InAl2N3 (Cmc21), +0.75% uniaxial strain along [001] by DFT-r2SCAN => unit cell dimension a 3.224 Å, lattice constant b 17.15 Å, lattice parameter c 5.191 Å, calculated density 4.879 g cm⁻³, average nearest-neighbor distance 1.929 Å, shortest In–neighbor distance in the first coordination shell 2.118 Å
AlAs2In (P-3m1, trigonal), under 1 GPa by DFT-r2SCAN => density of electronic states g(E) within roughly 0.2 eV on either side of the Fermi level 0.442 states/eV per atom
O8Ti3V (Cmmm, orthorhombic), -1.2% equibiaxial strain in (100) by DFT-PBEsol => volume 10.0 Å3/atom
AgCoO8V3 (Cm, monoclinic) by PBE+U => E_form -1.97 eV/atom
AgW2 (Fmmm, orthorhombic), uniaxial [100] strain of +1.5%, laterally clamped by DFT-PBE => average nearest-neighbor distance 2.736 Å, shortest W–neighbor distance in the first coordination shell 2.733 Å, longest center-to-vertex distance in the W coordination polyhedron 3.280 Å
FeCo2Mn2 (I4/mmm) by DFT-PBE => volume 10.7 Å3/atom
PbRuS4 (Cmmm, orthorhombic) by MACE-MPA-0 (machine-learned potential) => volume 23.1 Å3/atom
Mo2SeTe3 (P3m1), +1.5% uniaxial strain along [11-20] by rev-vdW-DF2 => calculated lowest direct band-gap energy E_dir 0.800 eV
stannite CdCu2SnTe4, +1.2% equibiaxial strain in (001) by PET-OMAD-S (machine-learned potential) => volume 29.8 Å3/atom
GeNiPtSi (Pm, monoclinic), -1% equibiaxial strain in (010) by DFT-PBE => density of electronic states g(E) within roughly 0.2 eV on either side of the Fermi level 0.355 states/eV per atom, strain energy per atom 1.691 meV atom⁻¹, average in-plane stress (tensile positive) -1.922 GPa
InAl2Sb3 (P3m1), +1% uniaxial strain along [1-100] by PET-OMAD-S (machine-learned potential) => volume 31.0 Å3/atom
pyrochlore yttrium hafnate by DFT-r2SCAN => volume 12.9 Å3/atom
strontium peroxide (Cmmm, orthorhombic), under 4 GPa by DFT-r2SCAN (remark: doubtful) => calculated lowest direct band-gap energy E_dir 3.339 eV
HfO6PbTi2 (P4/mmm, tetragonal) by MACE-MPA-0 (machine-learned potential) (remark: without LO-TO splitting) => highest phonon wavenumber at q = 0 (without LO–TO splitting) 750 cm-1
Ge3NiPt7Si5 (Pm, monoclinic), -2.4% equibiaxial strain in (001) by DFT-PBEsol => unit cell dimension a 5.431 Å, lattice constant b 3.516 Å, lattice parameter c 12.36 Å, calculated density 12.54 g cm⁻³, average nearest-neighbor distance 2.402 Å, shortest Pt–neighbor distance in the first coordination shell 2.383 Å
rock-salt CaS (Fm-3m), +1.2% biaxial strain in the (111) plane by DFT-HSE06 => calculated lowest direct band-gap energy E_dir 4.319 eV [experiment: unstrained CaS (Fm-3m): smallest direct gap = 5.34 eV]
strontium gallium tantalate (I4/m, tetragonal), -3% [001] uniaxial strain by DFT-PBE => volume 12.5 Å3/atom [experiment: unstrained Sr2GaTaO6 (I4/m): volume = 12.27 Å³/atom (298 K, diffraction)]
wurtzite zinc sulfide (P63mc, hexagonal) by SCAN => calculated lowest direct band-gap energy E_dir 2.786 eV [experiment: band gap = 3.91 eV (2H, 2 K, gap at Gamma)]
CuScO2 (P63/mmc), on the lattice of CuGaO2 by DFT-PBE => calculated lowest direct band-gap energy E_dir 2.103 eV [experiment: unstrained CuScO2 (3-layer polytype, R-3m): optical gap = 3.88 eV (powder, UV-vis absorption spectra)]
WC-type molybdenum phosphide, -1% equibiaxial strain in (0001) by DFT-PBEsol => density of electronic states g(E) within roughly 0.2 eV on either side of the Fermi level 0.364 states/eV per atom, mean magnitude of the group velocity on the Fermi surface 6.576 10⁵ m/s, strain energy per atom 3.709 meV atom⁻¹, average in-plane stress (tensile positive) -4.116 GPa
Au2Ag2In (P3m1) by WC => density of electronic states g(E) within roughly 0.2 eV on either side of the Fermi level 0.292 states/eV per atom
As2FeNiRb (I-4m2, tetragonal), same cell size and shape as KNiFeAs2 by DFT-PBEsol => density of electronic states g(E) within roughly 0.2 eV on either side of the Fermi level 0.500 states/eV per atom
InN5Sc3Y (R3m, rhombohedral) by WC (remark: doubtful: it includes the strain energy of another functional's geometry) => E_form -1.79 eV/atom
hexagonal close-packed manganese by MACE-MPA-0 (machine-learned potential) (remark: without LO-TO splitting) => highest phonon wavenumber at q = 0 (without LO–TO splitting) 135 cm-1